BaGeO₂, ultrathin sheet | rev-vdW-DF2 | electron band mass: 1.19 mₑ
tetragonal Hf₂ZrSiO₈ (No. 119), +1.5% biaxial strain in the (001) plane, other dimensions held | r2SCAN | electron band mass: 0.64 mₑ
W3MoO12 (I4mm), +1% uniaxial strain along [110] | LDA (remark: doubtful) | electron band mass: 0.22 mₑ
monoclinic ZrTiI₈ (No. 5) | PBE+D3(BJ) (remark: doubtful) | electron band mass: 3.71 mₑ
tetragonal Cs₂PbSnCl₆ (No. 83), -1% uniaxial strain along [110] | PBEsol | electron band mass: 0.23 mₑ
rhombohedral InSbSe₃ (No. 160) | PBEsol+D3(BJ) (remark: doubtful: the gap is so narrow that the bands may be inverted) | electron band mass: 0.21 mₑ
cubic cesium hexachloropalladate(IV) (No. 225) | PBEsol | electron band mass: 0.87 mₑ
orthorhombic KYHf₂O₆ (No. 38) | RPBE | electron band mass: 1.24 mₑ
rhombohedral Hf₂Zr₃O₁₀ (No. 166), +3% biaxial strain in the (11-20) plane | mBJ | electron band mass: 1.34 mₑ
trigonal magnesium orthosilicate (No. 164), -1% uniaxial strain along [0001] | LDA | electron band mass: 0.42 mₑ
hexagonal boron nitride | LDA | electron band mass: 0.51 mₑ
orthorhombic tantalum pentoxide (No. 65), +1% biaxial strain in the (100) plane | r²SCAN+rVV10 (remark: doubtful) | electron band mass: 0.43 mₑ
cubic potassium hexabromoplatinate(IV) (No. 225) | r2SCAN | electron band mass: 0.47 mₑ
Ruddlesden-Popper strontium orthostannate (No. 139), -1.6% biaxial strain in the (110) plane | PBEsol | electron band mass: 0.36 mₑ
Sn2SeTe, sheet | MS2 (remark: doubtful) | electron band mass: 0.11 mₑ
tetragonal lanthanum vanadate (No. 141), +3% biaxial strain in the (100) plane, other dimensions held | PBEsol | electron band mass: 1.24 mₑ
tetragonal BST50 (No. 107) | PBEsol | electron band mass: 0.57 mₑ
monoclinic InAl₂N₃ (No. 9), -1.5% biaxial strain in the (001) plane | PBE | electron band mass: 0.25 mₑ
rhombohedral aluminum selenide (No. 146) | GLLB-SC | electron band mass: 0.21 mₑ
orthorhombic Pb₃TiZr₂O₉ (No. 65), at 12 GPa | PBEsol (remark: doubtful) | electron band mass: 0.80 mₑ
monoclinic Zn₁₀SSe₈Te (No. 8), -1% biaxial strain in the (001) plane | PBE+D3(BJ) | electron band mass: 0.11 mₑ
orthorhombic CaCdZn₂O₄ (No. 38), -1.5% biaxial strain in the (010) plane | r2SCAN | electron band mass: 0.25 mₑ
anatase-type tin dioxide | PBEsol | electron band mass: 0.21 mₑ [experiment: SnO2 (P42/mnm): electron mass 0.3 m_e (density-of-states)]
FeGa3 (P42/mnm) | r2SCAN (remark: doubtful) | electron band mass: 1.03 mₑ
monoclinic SnWO₅ (No. 6), -1% biaxial strain in the (001) plane | PBEsol (remark: doubtful) | electron band mass: 0.53 mₑ
trigonal In₈Se₅S₃ (No. 156) | PBE+D3(BJ) | electron band mass: 0.10 mₑ
zinc blende ZnO, +1.5% biaxial strain in the (111) plane | LDA (VWN) | electron band mass: 0.12 mₑ [experiment: unstrained ZnO (P63mc): electron mass 0.3 m_e]
half-Heusler HfPtGe (No. 216) | PBE (remark: doubtful) | electron band mass: 0.27 mₑ
monoclinic In₃Ga₂AlP₆ (No. 8) | r2SCAN | electron band mass: 0.14 mₑ
GeSiO4 (P21), +3% uniaxial strain along [100] | PBE+D3(BJ) | electron band mass: 0.61 mₑ
orthorhombic CsHgSbSe₃ (No. 36) | LDA | electron band mass: 0.19 mₑ
wurtzite zinc selenide, +1.5% biaxial strain in the (0001) plane | PBE | electron band mass: 0.09 mₑ [experiment: unstrained ZnSe (cubic, F-43m): electron mass 0.16 m_e]